Simulation summary

Q: What does WC give for CoPd₅Ge₃ (space group Amm2, orthorhombic)?
A: The E_f is -0.44 eV per atom.

Q: What does revTPSS give for Ti₃Hf₂CN₄ (space group R3m, rhombohedral)?
A: The density of states N(E) averaged over approximately EF ± 0.2 eV is 0.347 states/eV per atom.

Q: What does DFT-LDA give for ordered Ta₀.₅Nb₀.₅WSe₄ (space group Pmm2, orthorhombic) (-2.4% (010) biaxial strain)?
A: The density of states N(E) averaged over approximately EF ± 0.4 eV is 0.374 states/eV per atom.

Task: estimate the r2SCAN meta-GGA result for Si3GeC2 (space group Cc) (-2.4% biaxial strain in the (001) plane).
Answer: elastic strain energy 21.45 meV per atom and mean biaxial stress (tension positive) -11.22 GPa

Q: What does PET-OMAD-S (machine-learned potential) give for Y2CH2 (space group I-4m2)?
A: The volume per atom is 21.3 Å3/atom.

Q: What does GGA-PBEsol give for CdPbTe₂ (space group P4/mmm, tetragonal)?
A: The volume per atom is 30.2 Å3/atom.

Q: What does HSE06@PBE give for ZnMg₅O₆ (space group P2/m, monoclinic)?
A: The computed Eg (direct) is 5.431 eV.

Task: estimate the GGA-PBEsol result for YSc2AlN4 (space group P1) (P1 order with 50% unlike pairs).
Answer: configurational energy relative to the ordered Cm structure containing 54% unlike pairs 13.35 meV per atom

Task: estimate the r2SCAN0 result for GdNaO₂ (space group I4₁/amd, tetragonal) (+3% (001) biaxial strain).
Answer: largest local magnetic moment (spin contribution) 6.905 Bohr magnetons

Q: What does GGA-PBE give for AgCo (space group P-6m2, hexagonal)?
A: The magnetic moment per atom is 0.85 μB per atom.

Task: estimate the PET-OMAD-S (machine-learned potential) result for ordered Ta₀.₅Nb₀.₅N (space group P-6, hexagonal).
Answer: single-crystal elastic constant C44 183.7 GPa, Poisson's ratio νH in the Hill approximation 0.262, longitudinal sound velocity vl (polycrystalline) 6.709 km/s, S-wave velocity of the polycrystalline material 3.810 km/s and Debye characteristic temperature from elastic data 562.5 K

Task: estimate the GGA-PBE result for WC-type NbN (space group P-6m2) (remark: without LO-TO splitting).
Answer: ω_max(Γ) 532 cm⁻¹

Q: What does GGA-PBEsol give for AlFeBi₂O₆ (space group R3, rhombohedral) (applied [1-100]–[0001] shear of +4.5%) (remark: doubtful)?
A: The electron effective mass m* is 5.49 m_0.

Task: estimate the GGA-PBEsol result for AlGa₃In₂Sb₆ (space group P3m1, trigonal) (remark: without LO-TO splitting).
Answer: ω_max(Γ) 308 cm⁻¹

Q: What does GGA-PBE give for BiCoTe (space group P2/m, monoclinic) (-1.2% axial strain in the [100] direction)?
A: The density of states N(E) averaged over approximately EF ± 0.2 eV is 0.555 states/eV per atom, the elastic strain energy is 0.836 meV per atom and the σ (uniaxial, tension positive) is -1.016 GPa.

When KFeF3 (Pm-3m) is measured, the ordered moment is 4.42 μB (for Fe).
Q: What does GGA-PBEsol give for potassium iron trifluoride (space group P4/mmm, tetragonal)?
A: The density of states N(E) averaged over approximately EF ± 0.4 eV is 0.668 states/eV per atom and the largest local magnetic moment (spin contribution) is 3.611 Bohr magnetons.